First-principles data

Crystal  Space group  Case  experiment  Functional  Remark  Result
YScAlInN4  Pm  2 + 2 superlattice  -  r²SCAN  -  harmonic mean of the directional hole effective masses 2.312 m0
GaAlSe3  Cc  -  -  GGA-PBE  -  harmonic mean of the directional hole effective masses 1.182 m0
ZrBr2Cl2  P-1  1 + 1 superlattice  -  PBE+D3(BJ)  doubtful  harmonic mean of the directional hole effective masses 1.448 m0
HfZrCl8  P2  superlattice with 1/1 periodicity  -  vdW-DF-cx  doubtful  harmonic mean of the directional hole effective masses 2.829 m0
Li3PSe2S2  P-42m  superlattice with 2/2 periodicity  -  GGA-PBE  -  harmonic mean of the directional hole effective masses 1.884 m0
MgGeAs2  I-42d  -  -  r²SCAN  -  harmonic mean of the directional hole effective masses 0.191 m0
MgCdZn2O4  P-4m2  superlattice with 1/1 periodicity  -  DFT-LDA  -  harmonic mean of the directional hole effective masses 0.520 m0; arithmetic mean of the Voigt and Reuss shear moduli 32.21 GPa; Hill-averaged Young's modulus 89.83 GPa; C11 205.3 GPa; C12 86.86 GPa; C13 132.1 GPa
WMoSe2Te2  P3m1  -  -  r²SCAN+rVV10  -  harmonic mean of the directional hole effective masses 1.052 m0
Sn2Ge2Se2TeS  Pm  2 + 2 superlattice  -  rVV10  -  harmonic mean of the directional hole effective masses 0.378 m0
cadmium thiogallate (CdGa2S4)  -  -  hole mass 0.59 m_e (single crystal, 10 K, analysis of measured exciton spectra)  GGA-PBEsol  -  harmonic mean of the directional hole effective masses 0.487 m0
Mo2S2TeSe  R3m  1 + 1 superlattice  -  r²SCAN+rVV10  -  harmonic mean of the directional hole effective masses 0.981 m0; arithmetic mean of the Voigt and Reuss shear moduli 34.77 GPa; Hill-averaged Young's modulus 85.48 GPa; C11 192.7 GPa; C12 47.82 GPa; C13 14.82 GPa
Mg3Zn3SSe5  Cm  superlattice with 1/1 periodicity  -  r²SCAN  -  harmonic mean of the directional hole effective masses 0.499 m0
half-Heusler TiNiSi  -  -  -  GGA-PBE  -  harmonic mean of the directional hole effective masses 1.109 m0
ZrTiCl8  P-1  superlattice with 2/2 periodicity  -  PBE+D3(BJ)  doubtful  harmonic mean of the directional hole effective masses 1.751 m0
ScGaInN3  Pm  superlattice with 1/1 periodicity  -  AM05  doubtful  harmonic mean of the directional hole effective masses 0.745 m0
Sc2TaNbO8  P-1  superlattice with 2/2 periodicity  -  GGA-PBE  -  harmonic mean of the directional hole effective masses 2.558 m0
Al3PAs2  Imm2  -  -  DFT-LDA  -  harmonic mean of the directional hole effective masses 0.266 m0
Li2TaNbO6  R3  superlattice with 2/2 periodicity  -  r²SCAN  -  harmonic mean of the directional hole effective masses 2.052 m0
ZnCdSeTe  Pmm2  1 + 1 superlattice  -  AM05  -  harmonic mean of the directional hole effective masses 0.147 m0
AlN  F-43m  -  -  GGA-PBEsol  doubtful  harmonic mean of the directional hole effective masses 0.646 m0
ZnCdHg2S4  Pm  superlattice with 1/1 periodicity  -  GGA-PBE  -  harmonic mean of the directional hole effective masses 0.184 m0
InGa2AlAs4  Pm  -  -  PBEsol+D3(BJ)  -  harmonic mean of the directional hole effective masses 0.077 m0
CdMgZn2Se2S2  Cmm2  1 + 1 superlattice  -  vdW-DF  -  harmonic mean of the directional hole effective masses 0.391 m0
CdZnSeS  Pmm2  superlattice with 1/1 periodicity  -  GGA-PBEsol  -  harmonic mean of the directional hole effective masses 0.251 m0